crystal  symmetry  case  measured  method  result
Ba1 Br3 Cs1  #62  -  -  DFT-HSE06  calculated band gap 5.88 eV
sanbornite (BaSi2O5)  -  -  volume 15.05 Å³/atom (diffraction)  DFT-r2SCAN  volume 15.1 Å³/atom
Co1 Mg2 Ni3  #194  -  -  DFT-r2SCAN  net magnetic moment 0.44 μB/atom
O2 Ti3  #65  -  -  DFT-PBE  density 5.01 g/cm³; energy above competing phases 71 meV/atom; cohesive energy 6.43 eV/atom; states at Fermi level 0.44 per eV per atom
RaAl2Te4  Cccm  -  -  r²SCAN+rVV10  density 5.11 g/cm³; energy above competing phases -59 meV/atom; cohesive energy 3.78 eV/atom
Ag3 Au2 Ga5 O10  #160  -  -  DFT-r2SCAN  formation energy -1.39 eV/atom
Al1 V3  #223  -  -  DFT-r2SCAN  largest atomic moment 1.17 μB; magnetisation 0.00 T; size of the spin polarisation at Fermi level 0.0 %; lead of parallel spins over the best other order -15 meV per magnetic atom
Ca2HfO4  Pbam  -  -  DFT-r2SCAN  formation energy -3.53 eV/atom
Hf2Cu5In  R-3m  -  -  DFT-r2SCAN  volume 14.9 Å³/atom
Mn2OS  P-4m2  -  -  DFT-PBE  net magnetic moment 0.00 μB/atom
Fe2 Ga9 Gd2 Ru3  #139  -  -  DFT-r2SCAN  largest atomic moment 7.07 μB; magnetisation 0.00 T; size of the spin polarisation at Fermi level 0.0 %; lead of parallel spins over the best other order -39 meV per magnetic atom
RuAsP  Pmn21  -  RuAsP (loellingite, Pnnm): density 7.41 g/cm³ (298 K)  DFT-r2SCAN  density 7.30 g/cm³; energy above competing phases 6 meV/atom; cohesive energy 4.75 eV/atom
H1 La1 Li1 Si1  #129  -  -  DFT-r2SCAN  formation energy -0.53 eV/atom
Au1 Br1 I2 Rb1  #12  ISPIN = 1  -  r²SCAN+rVV10  calculated band gap 0.42 eV
Ra2AuP  R-3m  -  -  DFT-r2SCAN  volume 39.7 Å³/atom
Ca2 Mg1 Mo3 O8  #12  -  -  r²SCAN+U  formation energy -2.51 eV/atom
Ga1 Li1 O2  #154  -  -  DFT-r2SCAN  formation energy -2.11 eV/atom
MnCuZn  I4mm  -  -  DFT-PBE  largest atomic moment 3.20 μB; magnetisation 0.00 T; size of the spin polarisation at Fermi level 0.0 %; lead of parallel spins over the best other order -70 meV per magnetic atom
Be1 F1 O3 P1  #146  compare: mixture  -  RPBE against the same mixture  energy in RPBE above the mixture of its competing phases 5 meV per atom
Ac1 Na1 O6 Tc2  #31  -  -  r²SCAN+rVV10  net magnetic moment 0.00 μB/atom
body-centered cubic Nb  -  -  shear modulus 37.5 GPa (bcc), Young's modulus 104 GPa (bcc)  DFT-r2SCAN  shear modulus 24 GPa; Young's modulus 69 GPa
Co6 S7  #160  -  -  DFT-r2SCAN  largest atomic moment 2.06 μB; magnetisation 0.11 T; size of the spin polarisation at Fermi level 97 %; lead of parallel spins over the best other order -38 meV per magnetic atom
Ag2 Co1 Cr1 O4  #164  -  -  r²SCAN+U  formation energy -1.28 eV/atom
Sr3CrO5  Pmmm  -  -  r²SCAN+U  volume 13.9 Å³/atom
Cd1 Na2 S2  #72  -  -  r²SCANh  calculated least direct gap 2.86 eV; density 3.13 g/cm³
half-Heusler TiNiSb  -  -  -  DFT-r2SCAN  bulk modulus 138 GPa
Si4B28O29S14  P1  -  -  r²SCAN+rVV10  formation energy -1.83 eV/atom
B1 LuTe  -  -  volume 26.48 Å³/atom (diffraction)  DFT-r2SCAN  volume 27.3 Å³/atom
As1 Na1 Ru1  #129  -  -  DFT-r2SCAN  density 5.78 g/cm³; energy above competing phases -69 meV/atom; cohesive energy 3.91 eV/atom; states at Fermi level 0.26 per eV per atom
Bi1 F7 Xe1  #1  -  -  r²SCAN+D4  volume 18.3 Å³/atom
Al1 In1 P2  #26  -  -  DFT-r2SCAN  volume 23.0 Å³/atom
Li2VF6  P42/mnm  -  -  r²SCAN+U  calculated band gap 1.47 eV